Computed values

As1 F6 H1 K2 in P1; r²SCAN; theoretical largest spacing between adjacent energy levels near the Fermi level: 5.471 eV; theoretical HOMO-LUMO energy gap ΔE_HL: 5.471 eV
Ag1 P1 S1 in Pnma; GW (G₀W₀@r2SCAN); theoretical largest spacing between adjacent energy levels near the Fermi level: 0.781 eV; theoretical HOMO-LUMO energy gap ΔE_HL: 0.781 eV
ordered Cd₀.₄Zn₀.₆S in Cm, neutral S monovacancy (V_S) (site 2 of 5), 30-atom simulation cell; r2SCAN+D4; theoretical largest spacing between adjacent energy levels near the Fermi level: 2.210 eV; theoretical HOMO-LUMO energy gap ΔE_HL: 2.210 eV
6H-ZnS, substitutional Se on the Zn site (Se_Zn) (site 2 of 3), 1/18 substitution; GGA-PBEsol; theoretical largest spacing between adjacent energy levels near the Fermi level: 1.235 eV; theoretical HOMO-LUMO energy gap ΔE_HL: 1.235 eV; vs measured: undoped ZnS (6H, P63mc): band gap 3.84 eV
Hg1 K2 P2 Rb2 in R-3m, substitutional In on the Hg site (In_Hg), 1/4 substitution; PBEsol+D3(BJ); theoretical largest spacing between adjacent energy levels near the Fermi level: 0.365 eV; theoretical HOMO-LUMO energy gap ΔE_HL: 0.000 eV
K1 La2 O6 Ta1 in R3, neutral O monovacancy (V_O) (4-fold site), 30-atom simulation cell; TPSSh; theoretical largest spacing between adjacent energy levels near the Fermi level: 3.181 eV; theoretical HOMO-LUMO energy gap ΔE_HL: 1.179 eV
Cu1 In1 O6 Si2 in R3; HSE (remark: doubtful); theoretical largest spacing between adjacent energy levels near the Fermi level: 2.112 eV
Bi1 Br6 In1 Rb2 in R3, substitutional Sr on the Rb site (Sr_Rb) (site 1 of 2), 1/6 substitution; LAK; theoretical largest spacing between adjacent energy levels near the Fermi level: 1.547 eV; theoretical HOMO-LUMO energy gap ΔE_HL: 0.000 eV
Mg4 S7 Se1 Zn4 in Pm; HSE; theoretical largest spacing between adjacent energy levels near the Fermi level: 3.301 eV; theoretical HOMO-LUMO energy gap ΔE_HL: 3.301 eV
Cs2 Sn1 Te4 Zn1 in I-42m; TASK; theoretical largest spacing between adjacent energy levels near the Fermi level: 1.663 eV; theoretical HOMO-LUMO energy gap ΔE_HL: 1.663 eV
Bi2 Ge3 O9 in P6₃/m, substitutional Ti on the Bi site (Ti_Bi), 1/4 substitution; rVV10; theoretical largest spacing between adjacent energy levels near the Fermi level: 2.280 eV; theoretical HOMO-LUMO energy gap ΔE_HL: 0.371 eV
wolframite NiWO₄; optPBE-vdW (remark: not the ground state); theoretical largest spacing between adjacent energy levels near the Fermi level: 0.608 eV; theoretical HOMO-LUMO energy gap ΔE_HL: 0.608 eV; vs measured: band gap 2.97 eV (wolframite)
spinel CdIn2O4 in Fd-3m; HSE; theoretical largest spacing between adjacent energy levels near the Fermi level: 2.542 eV; theoretical HOMO-LUMO energy gap ΔE_HL: 2.542 eV
Bi3 In1 O6 in R-3, substitutional Tl on the In site (Tl_In) (site 2 of 2), 1/4 substitution; HISS; theoretical largest spacing between adjacent energy levels near the Fermi level: 3.800 eV; theoretical HOMO-LUMO energy gap ΔE_HL: 3.800 eV
Cd5 Hg1 S4 Te2 in P1; HSE; theoretical largest spacing between adjacent energy levels near the Fermi level: 0.801 eV; theoretical HOMO-LUMO energy gap ΔE_HL: 0.801 eV
FrSbO3 in P-1, neutral Fr vacancy, 30-atom cell; GGA-PBEsol (remark: doubtful: the cell isn't fully relaxed); theoretical largest spacing between adjacent energy levels near the Fermi level: 2.623 eV; theoretical HOMO-LUMO energy gap ΔE_HL: 0.023 eV
ZrSn4S2Se8 in P3m1, P substituting for Se (site 5 of 8), 1 in 24; r2SCAN50; theoretical largest spacing between adjacent energy levels near the Fermi level: 2.741 eV; theoretical HOMO-LUMO energy gap ΔE_HL: 2.741 eV; net μ_spin per cell: 1 μ_B; largest atomic spin magnetic moment: 0.511 μ_B
Cs2 O3 Zr1 in Cmcm, neutral O monovacancy (V_O) (6-fold site), 36-atom simulation cell; DD-RSH-CAM; theoretical largest spacing between adjacent energy levels near the Fermi level: 4.222 eV; theoretical HOMO-LUMO energy gap ΔE_HL: 2.910 eV
As2 Ga5 P2 Sb1 in C2; rMS-RPBEl; theoretical largest spacing between adjacent energy levels near the Fermi level: 1.056 eV; theoretical HOMO-LUMO energy gap ΔE_HL: 1.056 eV
C1 O3 Sr1 in Ama2, substitutional Si on the C site (Si_C), 1/6 substitution; RS-DDH; theoretical largest spacing between adjacent energy levels near the Fermi level: 8.174 eV; theoretical HOMO-LUMO energy gap ΔE_HL: 8.174 eV
Al1 In4 P4 Sb1 in I-4m2, substitutional Se on the P site (Se_P) (next to 4 In), 1/12 substitution; r²SCAN; theoretical largest spacing between adjacent energy levels near the Fermi level: 0.510 eV; theoretical HOMO-LUMO energy gap ΔE_HL: 0.000 eV
Al1 Co1 Pt1 Ti1 in R3m; r2SCANh; theoretical largest spacing between adjacent energy levels near the Fermi level: 0.642 eV; theoretical HOMO-LUMO energy gap ΔE_HL: 0.642 eV; largest atomic spin magnetic moment: 1.803 μ_B
ordered GaP₀.₆₂₅As₀.₃₇₅ in P1; revM06; theoretical largest spacing between adjacent energy levels near the Fermi level: 3.438 eV; theoretical HOMO-LUMO energy gap ΔE_HL: 3.438 eV
ScGa3Al3N7 in Cm; HSE; theoretical largest spacing between adjacent energy levels near the Fermi level: 4.015 eV; theoretical HOMO-LUMO energy gap ΔE_HL: 4.015 eV
ordered Cd₀.₇₅Zn₀.₂₅S in R3m, neutral native Zn interstitial (Znᵢ), 32-atom simulation cell; HSE; theoretical largest spacing between adjacent energy levels near the Fermi level: 1.034 eV; theoretical HOMO-LUMO energy gap ΔE_HL: 0.520 eV; net μ_spin per cell: 0.000 μ_B; largest atomic spin magnetic moment: 0.000 μ_B
Ba3 Hf2 O7 in I4/mmm, substitutional Sc on the Hf site (Sc_Hf), 1/4 substitution; r²SCAN; theoretical largest spacing between adjacent energy levels near the Fermi level: 4.160 eV; theoretical HOMO-LUMO energy gap ΔE_HL: 0.000 eV
Rb8Ag4As4SeS15 in P1; HSE; theoretical largest spacing between adjacent energy levels near the Fermi level: 2.596 eV; theoretical HOMO-LUMO energy gap ΔE_HL: 2.596 eV
tetragonal SrTiO3 in I4/mcm, Ir substituting for Sr, 1 in 8; DD-r2SCANH; theoretical largest spacing between adjacent energy levels near the Fermi level: 2.880 eV; theoretical HOMO-LUMO energy gap ΔE_HL: 2.880 eV; net μ_spin per cell: 3 μ_B; largest atomic spin magnetic moment: 2.245 μ_B; vs measured: undoped SrTiO3 (perovskite, I4/mcm): band gap 3.26 eV (single crystal, 3 K, optical absorption)
Ag1 Ba1 La1 S3 in Cmcm, substitutional Sb on the S site (Sb_S) (5-fold site), 1/18 substitution; r²SCAN (remark: doubtful); theoretical largest spacing between adjacent energy levels near the Fermi level: 1.065 eV
Mg1 O8 Ta2 Ti1 in C2, neutral Ti on the Ta site (Ti_Ta) (8-fold site), 24-atom simulation cell; HSE; theoretical largest spacing between adjacent energy levels near the Fermi level: 3.555 eV; theoretical HOMO-LUMO energy gap ΔE_HL: 0.000 eV; net μ_spin per cell: 1 μ_B; largest atomic spin magnetic moment: 0.141 μ_B
Cd1 Mg1 Te4 Zn2 in I-4; HSE; theoretical largest spacing between adjacent energy levels near the Fermi level: 2.289 eV; theoretical HOMO-LUMO energy gap ΔE_HL: 2.289 eV
In2Ga5Sb7 in I-4m2; HSE; theoretical largest spacing between adjacent energy levels near the Fermi level: 0.476 eV; theoretical HOMO-LUMO energy gap ΔE_HL: 0.476 eV